Calculations on Mg15ZnS16 in Im-3m with r²SCANh yield a calculated band gap of 3.28 eV.

Calculations on rhombohedral Sc2Ni3Ir in No. 166 (species: O2) with DFT-r2SCAN yield an energy given off on taking up O2 of 10.89 eV per molecule and a mass that the first step takes up as O2 of 1.3 %.

With DFT-r2SCAN, we obtain for rhombohedral MnNi4Ga3 in No. 166 a spin polarisation of the current, negative for the minority spin of 35 %, a lowest plasma frequency of any direction of 3.95 eV, a highest plasma frequency of any direction of 5.73 eV, a resistivity times mean free path of 10.7 10⁻¹⁶ Ω m², a resistivity times mean free path, along the best axis of 9.2 10⁻¹⁶ Ω m² and a resistivity times mean free path, along the worst axis of 15.9 10⁻¹⁶ Ω m².

With DFT-r2SCAN, we obtain for monoclinic Mn4FeGe in No. 12 a bulk modulus of 99 GPa.

Calculations on the (113) face of orthorhombic Gd2GaSn in No. 38 with DFT-r2SCAN yield a surface energy of 1.13 J/m2.

Calculations on the (0001) face of rhombohedral Mg2Ni3P in No. 166 (another termination, nonmagnetic calculation) with DFT-r2SCAN yield a work function of 3.37 eV.

With r²SCAN+rVV10, without spin-orbit coupling, at 300 K, we obtain for triclinic Ga2TeS5 in No. 1 a density-of-states mass of the electrons of 1.30 mₑ and a density-of-states mass of the holes of 3.26 mₑ.

With HSE06+D3, we obtain for tetragonal AgIn2SbTe2 in No. 119 a formation energy of -0.23 eV/atom.

With r²SCAN+U+rVV10, we obtain for the (201) face of GdFeO3-type YVO3 a surface energy of 1.86 J/m2.

With DFT-r2SCAN, we obtain for the (121) surface of MnIr4 in I4/m a work function of 5.20 eV.

With RPA on RPBE's orbitals, for r²SCAN+rVV10's lowest face, we obtain for hexagonal dihafnium sulfide in No. 194 a surface energy by the RPA of 1.62 J/m².

With DFT-r2SCAN, we obtain for the (001) face of perovskite dysprosium orthogallate a surface energy of 1.59 J/m2.

With DFT-r2SCAN, we obtain for hexagonal MnPdAs in No. 189 a density of 8.10 g/cm³, an energy above competing phases of 30 meV/atom, a cohesive energy of 3.83 eV/atom and a states at Fermi level of 0.29 per eV per atom.

With DFT-r2SCAN, we obtain for a neutral Mn vacancy in Heusler Ni2MnSb in Fm-3m (Mn-rich) a formation energy of 0.54 eV.

With DFT-r2SCAN, we obtain for hexagonal zinc telluride in No. 186 a shear modulus of 25 GPa and a Young's modulus of 64 GPa. Measurements on ZnTe (F-43m) find a shear modulus of 23.5 GPa and a Young's modulus of 61 GPa (literature aggregate value).

Calculations on tetragonal LiCoGe in No. 129 with DFT-r2SCAN yield a formation energy of -0.23 eV/atom.

With DD-r²SCANH with spin-orbit coupling, we obtain for triclinic Hg2Mo2O7 in No. 2 a calculated band gap of 3.53 eV.

Calculations on the (112) surface of SrPdSn3 in I4mm with DFT-r2SCAN yield an adsorption energy of H by r2SCAN of 0.096 eV, an adsorption energy of CO by r2SCAN of -0.87 eV and an adsorption energy of H less that of CO by r2SCAN of 0.96 eV.

With DFT-r2SCAN, we obtain for the (10-10) surface of NiAs-type PtSb in P63/mmc an adsorption energy of whole H2O in r2SCAN of -0.20 eV.

With DFT-PBEsol, we obtain for the (201) surface of Ti5Si4 in P41212 a surface energy of 2.28 J/m2.

With r²SCAN+D4, we obtain for Sb2S3 in R-3m a bulk modulus of 34 GPa. In the lab, Sb2S3 (Pnma) shows a bulk modulus of 27.2 GPa (300 K, synchrotron powder XRD).

Calculations on the (312) face of cubic Nb6OsPt in No. 200 with DFT-r2SCAN yield a surface energy of 2.81 J/m2.

With DFT-r2SCAN, we obtain for tetragonal Pr2VSbO8 in No. 119 a bulk modulus of 122 GPa.

With r²SCANh, we obtain for Ag16Cu8OsO4(PO4)7 in P1 a formation energy of -1.18 eV/atom.